Q: What does r2SCAN+D3(BJ) give for ordered WS0.75Se1.25 [P3m1] (+1% equibiaxial strain in (0001))?
A: The mh* (harmonic average over directions) is 0.734 m_0, the E(ε) − E(0) is 3.069 meV atom⁻¹ and the average in-plane stress (tensile positive) is 2.568 GPa.

Task: estimate the DFT-r2SCAN result for V2Se5 [I4/mmm].
Answer: theoretical bandgap energy 0.00 eV

Task: estimate the PET-MAD-S 1.6 (machine-learned potential) result for Al2 Ga1 N3 [P3m1] (+1% equibiaxial strain in (0001)).
Answer: E(ε) − E(0) 2.872 meV atom⁻¹ and average in-plane stress (tensile positive) 4.216 GPa

Q: What does DFT-PBE give for spinel ZnIn2O4 [Fd-3m] (remark: without LO-TO splitting)?
A: The highest Γ-point phonon frequency is 553 cm-1.

Task: estimate the DFT-PBE result for As1 Ga3 Sb2 [P3m1] (+3.6% uniaxial deformation along [1-100], cell otherwise fixed).
Answer: density of electronic states g(E) within roughly 0.2 eV on either side of the Fermi level 0.034 states/eV per atom

Task: estimate the LDA (VWN) result for Fe1 Pt3 [P4/mmm].
Answer: density of electronic states g(E) within roughly 0.4 eV on either side of the Fermi level 1.018 states/eV per atom and maximum spin magnetic moment on a single atom 3.247 Bohr magnetons
Experimentally, Fe1 Pt3 (Cu3Au type, Pm-3m) has an ordered moment of 3.3 μB (for Fe, 0 K, saturation moment).

Task: estimate the DFT-PBEsol result for PtFe3 [P4/mmm] (on the lattice of MnFe3).
Answer: magnetic moment 1.65 μB/atom
In experiments on unstrained PtFe3 (Cu3Au (L1_2) type, ordered, Pm-3m), the saturation moment per atom is 2.2 μB (extrapolated to 0 K, magnetization).

Q: What does HSE03 give for O2 Ti1 [P3221] (in the SnO2 lattice)?
A: The theoretical direct gap Eg,dir is 5.019 eV.
In experiments on unstrained O2 Ti1 (anatase, I41/amd), the smallest direct gap is 3.5 eV.

Q: What does DFT-PBE give for Cd2 S3 Zn1 [I-4m2]?
A: The volume per atom is 24.0 Å^3/atom.

Task: estimate the DFT-PBE result for HfZr2TiN4 [Pmm2] (-2% biaxial strain in the (001) plane).
Answer: density of electronic states g(E) within roughly 0.2 eV on either side of the Fermi level 0.258 states/eV per atom

Q: What does PET-MAD-S 1.6+D3(BJ) (machine-learned potential) give for gamma-GaSe [R3m]?
A: The volume per atom is 24.4 Å^3/atom.
As measured, GaSe (P63/mmc) has a volume of 24.13 Å³/atom (diffraction).

Task: estimate the DFT-r2SCAN result for Co1 Fe7 [Im-3m] (+2% equibiaxial strain in (001)).
Answer: density of electronic states g(E) within roughly 0.2 eV on either side of the Fermi level 0.609 states/eV per atom, spin polarisation of the electronic states near the Fermi level -58.74 %, maximum spin magnetic moment on a single atom 2.750 Bohr magnetons, E(ε) − E(0) 4.340 meV atom⁻¹ and average in-plane stress (tensile positive) 3.619 GPa

Task: estimate the PBE+D3(BJ) result for zinc-blende InP [F-43m] (-1% uniaxial strain along [111]) (remark: without LO-TO splitting).
Answer: highest Γ-point phonon frequency 303 cm-1
Measurements on unstrained InP (zinc blende, F-43m) find a highest zone-centre phonon of 305 cm⁻¹ (single crystal, 300 K, Raman scattering).

Q: What does Tersoff (force field) give for ordered Ge0.875Si0.125 [P3m1] (uniaxial strain ∥ [11-20]: -2.25%) (remark: without LO-TO splitting)?
A: The highest Γ-point phonon frequency is 436 cm-1.

Task: estimate the PET-MAD-S 1.6 (machine-learned potential) result for Hf1 N4 Ti2 Zr1 [Cm].
Answer: bulk modulus K 227 GPa

Task: estimate the GFN1-xTB (tight binding) result for ordered Ge0.5Si2.5N4 [I-4] (uniaxial strain ∥ [110]: +0.75%).
Answer: average electron effective mass 0.93 m_0

Task: estimate the PET-OMat-S (machine-learned potential) result for Al2 S4 Zn1 [Fd-3m] (+1.6% uniaxial deformation along [110], cell otherwise fixed).
Answer: E(ε) − E(0) 2.197 meV atom⁻¹ and σ (uniaxial, tension positive) 2.387 GPa

Q: What does DFT-PBE give for As1 Au2 O8 P1 [C2]?
A: The theoretical density is 5.432 g/cm³, the mean distance to the closest neighbouring atom is 1.711 Å, the a is 7.862 Å, the unit-cell edge length b is 6.308 Å, the ∠(a, c) of the conventional cell is 98.42 ° and the average of the 4 shortest interatomic distances from the P site is 1.566 Å.

Q: What does DFT-r2SCAN give for Ga1 N6 Sc4 Y1 [Cmmm] (+0.8% equibiaxial strain in (010))?
A: The maximum distance from Ga to its first-shell neighbors is 2.299 Å and the lattice strain perpendicular to the (010) planes is -0.517 %.

Q: What does HSE06@PBE give for As5 Ga6 P1 [P3m1]?
A: The theoretical bandgap energy is 1.67 eV.

Q: What does DFT-PBEsol give for Co9 Ir1 Rh2 [P-62m] (+2.25% equibiaxial strain in (0001))?
A: The spin polarisation of the electronic states near the Fermi level is -31.71 % and the maximum spin magnetic moment on a single atom is 1.796 Bohr magnetons.

Task: estimate the DFT-PBE result for 2H-InAs (-3% equibiaxial strain in (0001)).
Answer: min. optical phonon freq. at Γ (imag. as negative) 37.71 cm-1

Task: estimate the DFT-r2SCAN result for Ru3Ir [Pmm2].
Answer: density of electronic states g(E) within roughly 0.2 eV on either side of the Fermi level 0.786 states/eV per atom and mean Fermi speed 5.995 10⁵ m/s

Q: What does DFT-PBE give for Al5 In1 O12 W1 [P1]?
A: The a is 5.658 Å, the unit-cell edge length b is 5.793 Å, the unit-cell parameter c is 6.050 Å, the theoretical density is 5.493 g/cm³, the mean distance to the closest neighbouring atom is 1.895 Å and the minimum first-shell distance around Al is 1.830 Å.